Simulation summary

crystal  space group  case  theory  remark  result  measured
Ti3Ta2NbMn3Ru3  Cmm2  -  DFT (r2SCAN)  without LO-TO splitting  ω_max(Γ) 342 cm-1  -
La2In2O2Se3S  Pmc21  -  DFT (r2SCAN)  -  lowest optical phonon frequency at Γ (imaginary shown as negative) -40.62 cm-1  -
MgSmZn  P-62m  -  DFT-PBEsol  -  average volume per atom 23.8 Å³ per atom  -
Pd4Pt2Ge3  Amm2  -  hybrid DFT (HSE06)  doubtful: the cell and its end members may not have kept one structure  formation energy referenced to the P-62m phases of Pt2Ge and Pd2Ge -36.79 meV per atom  -
BaCrNiAs2  I-4m2  +1.2% biaxial strain in the (100) plane  PET-OMat-S (machine-learned potential)  -  average volume per atom 21.4 Å³ per atom  -
HfTiSSe3  P3m1  at 1.5 GPa  r2SCAN+rVV10  -  lattice parameter along the a axis 3.598 angstrom; lattice constant c 11.81 angstrom; ρ 6.209 g/cm^3; average nearest-neighbour interatomic distance 2.559 angstrom; mean Ti-site bond distance (CN = 6) 2.557 angstrom  -
ordered Mg0.4Cd0.2Zn0.4S  R3m  -  hybrid DFT (HSE06)  -  calculated direct gap E_g,dir 3.051 eV; harmonic average of the effective mass of holes over crystal directions 0.639 m_0  -
wurtzite magnesium selenide  -  +1.5% biaxial strain in the (11-20) plane, other dimensions held  hybrid DFT (HSE06)  -  calculated direct gap E_g,dir 3.527 eV  unstrained MgSe (zincblende, F-43m): band gap 4.0 eV
TiAg2In  Fm-3m  -  DFT-PBEsol  without LO-TO splitting  ω_max(Γ) 180 cm-1  -
ordered SrZnInAl1.5Ga0.5  C2  -  rev-vdW-DF2  -  density of states within about 0.2 eV of the Fermi energy 0.304 states/eV per atom  -
Na2TeI6  P-31m  -  DFT (LDA)  without LO-TO splitting  ω_max(Γ) 184 cm-1  -
wurtzite boron arsenide  P63mc  -  DFT (r2SCAN)  -  average volume per atom 13.7 Å³ per atom  BAs (F-43m): volume 13.63 Å³/atom (diffraction)
LiIrBi2O6  R3  -  r2SCAN+rVV10  -  formation energy from the elements -1.31 eV atom⁻¹  -
InMnP  P4/nmm  -  SOGGA  -  density of states within about 0.2 eV of the Fermi energy 0.860 states/eV per atom  -
Mg3Nb2O8  R-3m  -  DFT-PBEsol  without LO-TO splitting  ω_max(Γ) 850 cm-1  -
ordered Ga0.5Al0.5N  R3m  +2.4% biaxial strain in the (0001) plane  hybrid DFT (HSE06)  -  calculated direct gap E_g,dir 3.646 eV  -